Simulation summary

formula & symmetry & system & method & remark & result & lab value \\
\hline
SnZnO$_{2}$ & P3m1 & at the lattice parameters of CdZnO$_{2}$ & HSE03 & - & theoretical energy band gap 0.00 eV & - \\
Au$_{3}$La & P4/mmm & - & PBEsol & - & density of states within about 0.2 eV of the Fermi energy 0.461 states/eV per atom; ⟨v$_{F}$⟩ 6.292 10⁵ m/s; modulus of rigidity (Hill average) 19.10 GPa; VRH Young's modulus 54.04 GPa; elastic stiffness constant C$_{11}$ 127.3 GPa; elastic stiffness constant C$_{12}$ 92.35 GPa & - \\
beta-silicon nitride & - & under biaxial strain of -1% in the (10-10) plane & PBEsol & - & hole conductivity effective mass (directional harmonic mean) 1.019 m0; elastic strain energy 3.226 meV atom⁻¹; average in-plane normal stress (+ tensile, − compressive) -4.843 GPa & - \\
NaLaZr2O6 & Fm-3m & - & PBE0@PBE & - & theoretical min. direct gap 5.369 eV & - \\
hexagonal Co2Ge & P63/mmc & at 20 GPa & rev-vdW-DF2 & - & density of states within about 0.2 eV of the Fermi energy 0.949 states/eV per atom & - \\
In$_{3}$P$_{2}$As & P6$_{3}$mc & - & LDA & - & incompressibility 67 GPa & - \\
Hf$_{3}$Ni$_{2}$Si$_{3}$ & Cmcm & - & PBE & - & density of states within about 0.4 eV of the Fermi energy 0.478 states/eV per atom & - \\
BaCaZr$_{2}$O$_{6}$ & P4/mmm & - & PBEsol & - & theoretical energy band gap 3.22 eV & - \\
FeCo & R-3m & - & PBE & - & heat of formation 0.06 eV per atom & - \\
FeV$_{2}$NbO$_{8}$ & C2/m & - & PBE & not the ground state & volume 10.6 A^3/atom & - \\
zinc-blende gallium nitride & - & - & PBE & without LO-TO splitting & highest-frequency Γ mode without LO–TO splitting 513 cm^-1 & highest zone-centre phonon = 552 cm⁻¹ \\
zinc-blende cadmium telluride & F-43m & at the lattice parameters of HgTe & PBE & - & CBM effective mass 0.06 m0 & unstrained CdTe (zincblende, F-43m): electron mass = 0.1 m_e \\
rubidium tetrafluoromanganate(II) (Rb$_{2}$MnF$_{4}$) & I4/mmm & - & PBEsol & - & CBM effective mass 0.48 m0 & - \\
SnWO5 & I4mm & - & PBE & - & volume 18.9 A^3/atom & - \\
Zr$_{2}$GeSi$_{3}$ & C2 & at the lattice parameters of Ti$_{2}$GeSi$_{3}$ & r2SCAN & - & average nearest-neighbour interatomic distance 2.542 Å; Zr-site bond length averaged over the 10 nearest neighbours 2.707 Å & - \\
B1 lead selenide & - & - & vdW-DF-cx & - & Voigt-Reuss-Hill Poisson ratio ν$_{VRH}$ 0.264; polycrystalline longitudinal sound velocity 3.424 km/s; transverse acoustic velocity v$_{T}$ in polycrystalline form 1.939 km/s; Θ$_{D}$ (elastic) 208.2 K & Poisson's ratio = 0.29 (rock salt, ultrasonic sound velocity), longitudinal speed of sound = 3200 m/s (300 K, ultrasonic pulse-echo), transverse speed of sound = 1760 m/s (NaCl type), Debye temperature = 138 K (cubic, single crystal) \\